Computed values

[DFT (r2SCAN)] MnPd4Al5 (space group P4/mmm): volume = 14 Å³ per atom
[r2SCAN+rVV10] Sc2SnPo4 (space group C2/m): volume = 34 Å³ per atom
[r2SCAN+U+rVV10] NaTlMnBr6 (space group P312): volume = 28 Å³ per atom
[DFT (r2SCAN)] SrCaAl2Si2 (space group P-3m1): volume = 24 Å³ per atom
[DFT (r2SCAN)] ordered Hf0.9375Zr0.0625 (space group P-6m2): volume = 22 Å³ per atom
[r2SCAN+rVV10] KNpGeBr6 (space group P-31c): volume = 35 Å³ per atom
[r2SCAN+rVV10] BaSe2 (space group Cm): volume = 36 Å³ per atom; vs expt.: BaSe2 (C2/c): volume = 33.10 Å³/atom (diffraction)
[r2SCAN+rVV10] PSe (space group P21/c): volume = 26 Å³ per atom
[r2SCAN+rVV10] Na2Ag2CaBr6 (space group C2/m): volume = 27 Å³ per atom
[r2SCAN+U+rVV10] CoICl (space group Pna2_1): volume = 31 Å³ per atom
[r2SCAN+rVV10] BiMnSn2Se5 (space group Cmc2_1): volume = 27 Å³ per atom
[r2SCAN+U] Eu2Mn(BO3)2 (space group C2/m): volume = 12 Å³ per atom
[r2SCAN+rVV10] K2U2TiSe6 (space group C2/m): volume = 30 Å³ per atom
[DFT (r2SCAN)] RhIr2Pt (space group Pmm2): volume = 14 Å³ per atom
[r2SCAN+rVV10] Rb2Ag2CaBr6 (space group C2/m): volume = 34 Å³ per atom
[DFT (r2SCAN)] CaPdPt2O6 (space group Cmmm): volume = 12 Å³ per atom
[r2SCAN+rVV10] La6SiAs2Se3 (space group C2/m): volume = 29 Å³ per atom
[DFT (r2SCAN)] LiTl2SbO6 (space group R3): volume = 12 Å³ per atom
[DFT (r2SCAN)] ScPt5Si (space group P4/mmm): volume = 16 Å³ per atom
[DFT (r2SCAN)] MoMn2GaN (space group P4/mmm): volume = 13 Å³ per atom
[r2SCAN+U] RbPu2Cl7 (space group Cmmm): volume = 33 Å³ per atom
[r2SCAN+rVV10] Li2TlSbCl6 (space group R-3): volume = 28 Å³ per atom
[DFT (r2SCAN)] Rh2PtSn (space group P4/mmm): volume = 15 Å³ per atom
[DFT (r2SCAN)] Fe3Al2Si (space group P-3m1): volume = 11 Å³ per atom